Compound & Symmetry & Case & experiment & Method & Volume [Å³/atom] \\
\hline
tetragonal SrBa4O5 & I4/m, tetragonal & - & - & MACE-MPA-0 (machine-learned potential) & 21.0 \\
orthorhombic MoYN3 & Ama2, orthorhombic & - & - & BEEF-vdW & 14.9 \\
orthorhombic Ru5Mo & Cmmm, orthorhombic & +1% biaxial strain in the (001) plane & - & PET-OMat-S (machine-learned potential) & 14.3 \\
monoclinic Al5Ga3PAs7 & Pm, monoclinic & +0.8% uniaxial strain along [001] & - & PBEsol & 22.6 \\
hexagonal Al5Mo & P6322, hexagonal & - & volume = 15.43 Å³/atom (diffraction) & HSE06 & 15.2 \\
Ti2NbCo4Ge4 & Immm & +0.75% biaxial strain in the (010) plane & - & PBEsol & 13.5 \\
monoclinic Zr4AsSe5 & C2/m, monoclinic & +2.4% biaxial strain in the (001) plane & - & HSE12 & 24.2 \\
orthorhombic SiO2 & Imma, orthorhombic & - & SiO2 (P3221): volume = 12.55 Å³/atom (diffraction) & r2SCAN & 11.2 \\
Ba6MgPbO2 & Fm-3m & - & - & LDA & 31.1 \\
monoclinic RuLa2LiO6 & C2/m, monoclinic & -3.6% biaxial strain in the (001) plane & unstrained RuLa2LiO6 (P21/c): volume = 12.20 Å³/atom (diffraction) & HSE06 & 11.5 \\
rhombohedral GaHf2C & R3m, rhombohedral & at 2 GPa & - & r²SCAN+SOC & 16.0 \\
Zn2CdHg4STe6 & Cm & - & - & PET-MAD-S 1.6 (machine-learned potential) & 31.7 \\